Simulation summary

## Cd8Mg2S6Se3Te [No. 6], P = 4 GPa
TASK results
m_e*: 0.22 mₑ

## HfS8Sn2V [No. 156], (0001) biaxial strain, ε = +1%
rev-vdW-DF2 results
electronic density of states near the Fermi level (within about 0.4 eV): 0.264 states/eV per atom
spin polarization near E_F: 77.93 %
maximum local spin moment: 1.213 Bohr magnetons
total energy per atom referenced to zero strain: 1.914 meV atom⁻¹
mean in-plane normal stress in the tension-positive convention: 1.383 GPa

## Pt2S4Se2Sn [No. 156], (0001) biaxial strain, ε = +0.75%
HSE06+D3 results
average volume per atom: 21.1 A^3/atom

## Nb2O9Sr3Ti [No. 164]
HSE06 results
calculated energy gap: 0.00 eV

## BiNiPd6 [No. 123]
HSE06 results
remark: doubtful: the run may have ended in a false, metastable or unconverged electronic or spin state
total magnetic moment per atom: 0.27 Bohr magnetons per atom

## Cr4Al [I4/m]
LDA results
remark: doubtful: it includes the strain energy of another functional's geometry
E_f: -0.06 eV atom⁻¹

## Ga5N4P [No. 160]
SOGGA11 results
electronic density of states near the Fermi level (within about 0.2 eV): 0.060 states/eV per atom

## Cd3MnTe4 [No. 160], ↑↓↑↓ spin stacking of (0001) planes
LDA results
total magnetic moment per atom: 0.00 Bohr magnetons per atom

## Cs3KAg2P2 [Pm]
TPSS results
calculated energy gap: 1.10 eV

## MnNb2S4Se2 [P3m1], spins ferromagnetic
rVV10 results
total magnetic moment per atom: 0.36 Bohr magnetons per atom

## CdSeTeZn [No. 160]
PBE0 results
calculated energy gap: 1.43 eV

## Au2CoInPd [No. 156], under uniaxial strain of -1% in the [0001] direction
PBEsol results
electronic density of states near the Fermi level (within about 0.4 eV): 0.937 states/eV per atom
maximum local spin moment: 1.876 Bohr magnetons
total energy per atom referenced to zero strain: 0.990 meV atom⁻¹
axial stress under uniaxial loading (tensile positive): -1.775 GPa

## CaNNi [No. 123]
r2SCAN results
cell parameter a: 3.566 Å
c: 3.512 Å
mass density: 4.192 g/cc
average distance from each atom to its closest neighbor: 2.011 Å
shortest Ca–neighbor distance in the first coordination shell: 2.522 Å
distance from Ca to its farthest first-shell neighbor: 2.522 Å

## Cu2PtSc [No. 123]
r2SCAN results
electronic density of states near the Fermi level (within about 0.2 eV): 0.585 states/eV per atom
average Fermi velocity: 4.653 10⁵ m/s
Hill shear modulus: 39.31 GPa
polycrystalline Young's modulus (Hill): 108.2 GPa
C11: 200.9 GPa
C12: 138.8 GPa

## Hf6GeAs2 [P-62m], P-62m order with 50% unlike pairs
r2SCAN results
cell parameter a: 7.214 Å
c: 3.809 Å
mass density: 12.51 g/cc
average distance from each atom to its closest neighbor: 2.749 Å

## HfS2Te4Zr2 [No. 8]
rev-vdW-DF2 results
electronic density of states near the Fermi level (within about 0.2 eV): 0.258 states/eV per atom

## AgSeTl [No. 129]
r2SCAN+rVV10 results
average volume per atom: 25.1 A^3/atom
experiment: AgSeTl (Pnma): volume = 25.11 Å³/atom (diffraction)

## C16H30Si2 [No. 2], P = 1.5 GPa
sX-LDA results
remark: doubtful
m_e*: 3.07 mₑ

## Au2KP [No. 122], (001) biaxial strain, ε = -1.5%
PBEsol results
calculated minimum direct band gap: 0.515 eV

## MgTe [F-43m]
MACE-MPA-0 (machine-learned potential) results
Hill shear modulus: 11.60 GPa
polycrystalline Young's modulus (Hill): 31.44 GPa
C11: 45.29 GPa
C12: 31.49 GPa
C44: 16.44 GPa
ν_VRH: 0.355

## CaGeNi2Si [No. 129], same cell size and shape as CaPt2GeSi
HSE06 results
electronic density of states near the Fermi level (within about 0.2 eV): 0.407 states/eV per atom

## Co3Fe3Ni5Pd [No. 25], P = 8 GPa
SOGGA results
total magnetic moment per atom: 1.37 Bohr magnetons per atom

## Cu5Ni2Ru [No. 12]
SCAN results
total magnetic moment per atom: 0.33 Bohr magnetons per atom

## CCuN2 [No. 166], under uniaxial strain of -4.5% in the [0001] direction
r2SCAN+D3(BJ) results
electronic density of states near the Fermi level (within about 0.2 eV): 0.454 states/eV per atom
average Fermi velocity: 4.146 10⁵ m/s

## PPdRh [No. 129]
HSE06 results
lowest zone-centre optic mode frequency (negative when imaginary): 33.53 cm^-1

## Ge2HgNi8Zn5 [No. 65], (001) biaxial strain, ε_∥ = +2.4%, ε_⊥ = 0
r2SCAN results
electronic density of states near the Fermi level (within about 0.4 eV): 0.497 states/eV per atom
total energy per atom referenced to zero strain: 14.04 meV atom⁻¹
mean in-plane normal stress in the tension-positive convention: 7.225 GPa

## Ag2Co2Se6Ti [No. 162]
rMS-RPBEl results
remark: doubtful: the gap is so narrow that the bands may be inverted
m_e*: 1.48 mₑ

## Br [No. 14]
r2SCAN+D3(BJ) results
Hill shear modulus: 6.73 GPa
polycrystalline Young's modulus (Hill): 17.02 GPa
ν_VRH: 0.264

## Co [No. 63], spin-restricted
HSE06 results
electronic density of states near the Fermi level (within about 0.4 eV): 0.874 states/eV per atom

## Al2STe2 [No. 44]
WC results
m_e*: 0.38 mₑ

## NiSi4TiW2 [No. 6], under uniaxial strain of +1.2% in the [010] direction
r2SCAN results
average volume per atom: 13.7 A^3/atom

## BaIn4Sb2 [No. 12]
PET-OMAD-S (machine-learned potential) results
incompressibility: 36 GPa